{"compound": "As1 Mg2 Na2 P1", "space_group": "P-4m2, tetragonal", "method": "HSE06", "calculated smallest valence-to-conduction band gap at the same k-point [eV]": 2.000, "direction-averaged hole mass mh (harmonic mean) [m0]": 0.341}
{"compound": "Mn1 Nb1 Ni2", "space_group": "I4/mmm, tetragonal", "method": "MACE-MPA-0 (machine-learned potential)", "V/N [Å^3/atom]": 12.9}
{"compound": "HfNb5CrN7", "space_group": "I4mm", "method": "r²SCAN", "N(E) within ~0.4 eV of EF [states/eV per atom]": 0.382, "spin polarization around the Fermi energy [%]": 9.92, "highest spin magnetic moment among all atomic sites [μ_B]": 2.962}
{"compound": "R-niobium pentoxide", "space_group": "C2/m, monoclinic", "system": "-0.75% (100) biaxial strain", "expt.": "unstrained Nb2O5 (orthorhombic, Pbam): band gap 3.5 eV", "method": "r²SCAN", "calculated smallest valence-to-conduction band gap at the same k-point [eV]": 3.299}
{"compound": "Co4 Ni3 Pt1", "space_group": "Pmm2, orthorhombic", "system": "-1% (010) biaxial strain", "method": "EAM (force field)", "ΔE vs. the undeformed cell [meV per atom]": 1.161, "mean in-plane normal stress in the tension-positive convention [GPa]": -1.671}
{"compound": "HfCr4Al3", "space_group": "P4/mmm", "method": "PBEsol", "bulk elastic modulus [GPa]": 135}
{"compound": "Ni3 Pb1", "space_group": "Pm-3m, cubic", "method": "r²SCAN", "formation energy from the elements [eV atom⁻¹]": 0.16}
{"compound": "C3 Ge3 Si4", "space_group": "R3m, rhombohedral", "system": "external pressure of 4.5 GPa", "method": "PBEsol", "N(E) within ~0.2 eV of EF [states/eV per atom]": 0.190}
{"compound": "C11H20N2Te3", "space_group": "P1, triclinic", "method": "rVV10", "remark": "doubtful", "conduction-band effective mass [m0]": 3.47}
{"compound": "Ga2 La5 Sn1", "space_group": "I4/mcm, tetragonal", "method": "r²SCAN", "V/N [Å^3/atom]": 31.1}
{"compound": "Cs3AuGe4", "space_group": "Pmmn", "system": "-1% uniaxial strain along [010]", "expt.": "unstrained Cs3AuGe4 (Pmmn): volume 35.69 Å³/atom (diffraction)", "method": "PET-OMAD-S (machine-learned potential)", "V/N [Å^3/atom]": 34.8}
{"compound": "Ba1 Cu2 O2", "space_group": "I41/amd, tetragonal", "system": "uniaxially strained by +3% along [001]", "method": "AM05", "calculated band-gap energy [eV]": 1.61}
{"compound": "In2 V3", "space_group": "R-3m, rhombohedral", "system": "external pressure of 2 GPa", "method": "PBEsol", "V/N [Å^3/atom]": 15.7}
{"compound": "Pd5 Ti3", "space_group": "P4/mmm, tetragonal", "system": "+2.4% [100] uniaxial strain, lateral dimensions fixed", "method": "optB88-vdW", "calculated band-gap energy [eV]": 0.00}
{"compound": "Cd1 S3 Sn2", "space_group": "Cmmm, orthorhombic", "system": "Cmmm configuration", "method": "r²SCAN+D3(BJ)", "formation energy from the elements [eV atom⁻¹]": -0.56}
{"compound": "Pd1 Rh5", "space_group": "P-3m1, trigonal", "method": "HSE06", "N(E) within ~0.2 eV of EF [states/eV per atom]": 0.941}